DFT results

PBE0 run on Ag2VNbO6 in No. 146 finished: theoretical energy band gap = 3.63 eV
MACE-MPA-0+D3(BJ) (machine-learned potential) run on Ge2CO6 in No. 5 finished: ΔEf = -1.55 eV/atom
MACE-MPA-0 (machine-learned potential) run on PtPd2NiGe2 in No. 115 finished: second-order elastic constant C44 = 28.13 GPa, VRH Poisson's ratio = 0.404, isotropic aggregate VP = 4.304 km/s, transverse wave speed cT in a polycrystalline solid = 1.727 km/s, θD from elastic constants = 236.0 K
PBE+D3(BJ) run on Hf2ZrS6 in P-3m1, +1.5% shear strain between [11-20] and [1-100] (remark: doubtful) finished: electron effective mass = 0.57 mₑ
DFT (PBEsol) run on Ag3Cu4Al5 in No. 35, at 20 gigapascals finished: density of states within about 0.4 eV of the Fermi energy = 0.266 states/eV per atom
r2SCAN meta-GGA run on gallium phosphide finished: volume = 20.2 A^3/atom; vs observed: volume 20.24 Å³/atom (diffraction)
TPSS run on ScPb2NbO6 in Pmm2, +0.8% uniaxial strain along [010] (remark: doubtful) finished: electron effective mass = 0.84 mₑ
DFT (PBEsol) run on BaPbHf2O6 in No. 38 (remark: doubtful) finished: electron effective mass = 0.69 mₑ
SevenNet-0 (machine-learned potential) run on Sr3Hf2TiO9 in P-3m1 finished: ΔEf = -3.32 eV/atom
rev-vdW-DF2 run on ordered HfS0.5Se1.5 in No. 156 finished: harmonic average of the effective mass of holes over crystal directions = 0.263 mₑ, Hill shear modulus = 25.37 GPa, E_VRH = 62.08 GPa, second-order elastic constant C11 = 128.6 GPa, second-order elastic constant C12 = 25.87 GPa
r2SCAN meta-GGA run on h-BN in P63/mmc, started as P63/mmc finished: theoretical energy band gap = 4.15 eV; vs observed: band gap 6.0 eV (hexagonal)
DFT (PBE) run on RuCoPtAl3 in P4mm finished: density of states within about 0.2 eV of the Fermi energy = 0.327 states/eV per atom, spin polarization near the Fermi level = 6.98 %, largest on-site spin moment = 0.391 μB
GFN1-xTB (tight binding) run on ordered Hf0.25Zr0.25Ti0.5S2 in No. 35, (001) biaxial strain, ε∥ = +2%, ε⊥ = 0 finished: electron effective mass = 3.08 mₑ
PBEsol+D3(BJ) run on ordered Mg0.5Hg0.5S in No. 115 finished: lowest optical phonon frequency at Γ (imaginary shown as negative) = 48.94 cm-1
HSEsol run on Zr3Si3N8 in No. 6, constrained to the Ge3Si3N8 lattice finished: theoretical energy band gap = 3.03 eV
PET-OMat-S (machine-learned potential) run on NaZnHCl2 in Pmmm finished: ΔEf = -1.04 eV/atom
PET-MAD-S 1.6 (machine-learned potential) run on InGa2N2As in No. 44 finished: Hill shear modulus = 42.95 GPa, E_VRH = 114.8 GPa, VRH Poisson's ratio = 0.337, estimated Vickers hardness (empirical correlation) = 6.485 GPa, isotropic aggregate VP = 5.306 km/s, transverse wave speed cT in a polycrystalline solid = 2.633 km/s
DFT (PBE) run on CuPt-ordered GaAs0.5Sb0.5, -2% strain applied along the [1-100] axis finished: volume = 26.6 A^3/atom
WC run on dicopper tin trisulfide in No. 9, -2.4% isotropic strain within the (001) plane finished: E_strain = 9.619 meV/atom, half-trace of the in-plane stress tensor (compression negative) = -3.229 GPa
PET-OMAD-S (machine-learned potential) run on ordered CdSe0.5Te0.5 in No. 160, -2% isotropic strain within the (0001) plane finished: E_strain = 5.986 meV/atom, half-trace of the in-plane stress tensor (compression negative) = -1.553 GPa
MACE-MPA-0+D3(BJ) (machine-learned potential) run on ordered In0.25Ga0.25Al0.5Sb in No. 25 finished: volume = 30.2 A^3/atom
DFT (PBE) run on In3AlGa2P3As3 in No. 157, -0.5% isotropic strain within the (0001) plane finished: theoretical energy band gap = 0.00 eV
DFT-LDA run on ScAlBN3 in No. 63, constrained to the GaAlBN3 lattice finished: theoretical energy band gap = 1.51 eV
WC run on MgCdZnO3 in No. 156, +1.5% strain applied along the [1-100] axis finished: electron effective mass = 0.19 mₑ